Computed values

Within PET-OMAD-S (machine-learned potential), TiWSi$_{2}$C$_{4}$ (#156) is found to have an elastic stiffness constant C$_{44}$ of 34.70 GPa, an isotropic Poisson ratio (VRH) of 0.346, a polycrystalline P-wave velocity of 7.029 km s⁻¹, a transverse acoustic velocity v$_{T}$ in polycrystalline form of 3.414 km s⁻¹ and a Θ$_{D}$ (elastic) of 505.4 K.

LaSbAs$_{2}$O$_{8}$ (#82) was studied in DFT-LDA, where its mean atomic volume equals 12.4 Å^3/atom.

ordered Mg$_{0.5}$Cd$_{0.5}$Te (#115) was studied in r²SCAN, where its calculated direct band gap equals 1.996 eV.

Within HSE, Au$_{2}$Cu$_{2}$SnSb (#107) (biaxially strained by +1% in the (001) plane) is found to have a mean atomic volume of 18.7 Å^3/atom.

Mg$_{2}$PN$_{3}$ (#36) was studied in r2SCANh, where its calculated direct band gap equals 5.820 eV.

MgLaSn (#139) was studied in r²SCAN, where its formation enthalpy equals -0.72 eV per atom.

Within rVV10, CClN (#59) (at 1.5 gigapascals) (remark: without LO-TO splitting) is found to have a highest optical phonon frequency at Γ of 2222 cm^-1. In experiments on CClN (Pmmn) at ambient pressure, the highest zone-centre phonon is 2210 cm⁻¹ (polycrystal, 78 K, Raman).

CuAuGaBO$_{4}$ (#82) was studied in HSE (remark: doubtful), where its calculated direct band gap equals 0.840 eV.